{"formula": "perovskite potassium trifluoromagnesate", "observed": "electronic permittivity 1.85 (single crystal, infrared reflectivity at room temperature), refractive index 1.404 (powder, at 589 nm, grain immersion)", "xc": "PBEsol", "lowest optical phonon at the zone centre (negative if imaginary) [cm⁻¹]": 147.5, "mean electronic relative permittivity": 2.097, "long-wavelength refractive index (mean over directions)": 1.448, "birefringence (extraordinary less ordinary index)": 0.000}
{"formula": "manganous chloride", "sg": "#225", "observed": "MnCl2 (R-3m): formation enthalpy -482.4 kJ/mol, or -1.667 eV/atom (298 K)", "xc": "PBE+D2", "remark": "not the ground state", "formation energy [eV per atom]": -0.83}
{"formula": "Cd2TiGeO6", "sg": "R3", "xc": "PBE", "lowest optical phonon at the zone centre (negative if imaginary) [cm⁻¹]": 103.1}
{"formula": "PtNi₃Si₄", "sg": "#6", "case": "+2.4% biaxial strain in the (010) plane", "xc": "PBE", "volume [Å³ per atom]": 13.3}
{"formula": "HfSnSi₂O₈", "sg": "#47", "xc": "PBEsol", "energy relative to the Immm order [meV/atom]": -6.516}
{"formula": "Mn₃Fe₃O₈", "sg": "#166", "xc": "HSE06", "remark": "not the ground state", "net magnetic moment [μB per atom]": 2.00}
{"formula": "zinc-blende tantalum(IV) carbide", "observed": "TaC (Fm-3m): volume 11.04 Å³/atom (diffraction)", "xc": "LAK", "volume [Å³ per atom]": 14.3}
{"formula": "ordered Mg₀.₅Zn₀.₅O", "sg": "#166", "case": "-2% uniaxial strain along [1-100]", "xc": "PET-OMAD-S (machine-learned potential)", "lowest optical phonon at the zone centre (negative if imaginary) [cm⁻¹]": 161.8}
{"formula": "WTaRh3Al7", "sg": "P312", "xc": "PBE", "remark": "doubtful", "density of states within about 0.4 eV of the Fermi level [states/eV per atom]": 0.663}
{"formula": "CuInW₂O₈", "sg": "#3", "xc": "WC", "calculated band gap [eV]": 0.64}
{"formula": "Co2Sn3O8", "sg": "R-3m", "xc": "PBE+U", "largest spin moment on one atom [μB]": 2.670}
{"formula": "SnGe₂S₃", "sg": "#71", "xc": "PBEsol", "lowest optical phonon at the zone centre (negative if imaginary) [cm⁻¹]": -101.0}
{"formula": "SnO", "sg": "R-3m", "case": "on the lattice of NiO", "xc": "PBEsol", "elastic constant C11 [GPa]": 826.0, "elastic constant C12 [GPa]": 810.9, "elastic constant C13 [GPa]": 1028, "elastic constant C33 [GPa]": 590.1, "elastic constant C44 [GPa]": 240.5}
{"formula": "ScInGaN₃", "sg": "#156", "case": "-2.4% biaxial strain in the (10-10) plane", "xc": "PET-OMAD-S (machine-learned potential)", "energy relative to the unstrained cell [meV/atom]": 15.03, "mean in-plane stress, positive in tension [GPa]": -9.614}
{"formula": "AlBN₂", "sg": "#156", "case": "-4.5% biaxial strain in the (0001) plane, other dimensions held", "xc": "PBEsol", "energy relative to the unstrained cell [meV/atom]": 71.54, "mean in-plane stress, positive in tension [GPa]": -34.14}
{"formula": "Pt₃Ag", "sg": "#221", "case": "on the lattice of Pt3Zn", "xc": "PBEsol", "mean distance to the nearest neighbour [Å]": 2.740, "mean distance from the Ag site to its 12 nearest neighbours [Å]": 2.740}
{"formula": "MgDy", "sg": "#221", "observed": "ordered moment 6 μB (powder, for Dy, neutron diffraction)", "xc": "PBEsol", "density of states within about 0.2 eV of the Fermi level [states/eV per atom]": 8.619, "mean Fermi velocity [10⁵ m/s]": 0.441, "spin polarisation near the Fermi level [%]": -85.82, "largest spin moment on one atom [μB]": 4.649}
{"formula": "CrZrCN", "sg": "#160", "xc": "PBE", "remark": "not the ground state", "volume [Å³ per atom]": 10.8}
{"formula": "iron thiochromite", "sg": "#227", "case": "+1.2% uniaxial strain along [110]", "xc": "SevenNet-0 (machine-learned potential)", "energy relative to the unstrained cell [meV/atom]": 0.382, "uniaxial stress, positive in tension [GPa]": 0.587}
{"formula": "InBP2", "sg": "P-4m2", "xc": "PBEsol", "shear modulus (Hill average) [GPa]": 55.31, "Young's modulus (Hill average) [GPa]": 140.3, "elastic constant C11 [GPa]": 176.9, "elastic constant C12 [GPa]": 39.54, "elastic constant C13 [GPa]": 70.43, "elastic constant C33 [GPa]": 201.6}
{"formula": "FeP", "sg": "Pnma", "case": "on the lattice of FeAs", "xc": "rev-vdW-DF2", "calculated band gap [eV]": 0.00}
{"formula": "Mo₂IrCu", "sg": "#25", "case": "at 6 GPa", "xc": "PBEsol", "density of states at the Fermi level [states/eV per atom]": 0.677, "mean Fermi velocity [10⁵ m/s]": 4.051}
{"formula": "gamma-molybdenum monocarbide", "case": "+1% uniaxial strain along [0001], other dimensions held", "xc": "MACE-MPA-0 (machine-learned potential)", "lowest optical phonon at the zone centre (negative if imaginary) [cm⁻¹]": 436.4}
{"formula": "sulvanite-type copper niobium sulfide", "sg": "#215", "observed": "volume 20.80 Å³/atom (294 K, diffraction)", "xc": "PBE", "volume [Å³ per atom]": 21.4}
{"formula": "Pb₂ZnSTe₂", "sg": "#156", "xc": "PBEsol", "hole mass (harmonic mean over directions) [m_e]": 0.503}
{"formula": "InAl3As4", "sg": "P2/m", "case": "at 2.5 GPa", "xc": "PBEsol", "volume [Å³ per atom]": 18.8}
{"formula": "ordered MnSe₀.₅Te₀.₅", "sg": "#187", "case": "on the lattice of Mn2STe", "xc": "PBE", "net magnetic moment [μB per atom]": 0.00}
{"formula": "Ce₂SrPbO₆", "sg": "#146", "case": "-1% biaxial strain in the (11-20) plane", "xc": "PBEsol", "hole mass (harmonic mean over directions) [m_e]": 3.709, "energy relative to the unstrained cell [meV/atom]": 1.598, "mean in-plane stress, positive in tension [GPa]": -1.373}
{"formula": "zinc-blende mercury(II) selenide", "case": "+4.5% biaxial strain in the (001) plane", "xc": "PBEsol", "lowest optical phonon at the zone centre (negative if imaginary) [cm⁻¹]": 107.5}
{"formula": "PtCu₃Al", "sg": "#160", "xc": "EAM (force field)", "elastic constant C44 [GPa]": 25.20, "Poisson's ratio (Hill average)": 0.368, "longitudinal speed of sound in a polycrystal [km/s]": 3.745, "transverse speed of sound in a polycrystal [km/s]": 1.709, "elastic Debye temperature [K]": 243.0}
{"formula": "CsCu₃S₂", "sg": "#164", "case": "-4.5% uniaxial strain along [1-100]", "xc": "r2SCAN+D3(BJ)", "remark": "doubtful", "mean electron effective mass [electron masses]": 0.47}
{"formula": "Lu₂Sc₂InGa₂N₇", "sg": "#44", "xc": "PBE", "calculated smallest direct gap [eV]": 1.082}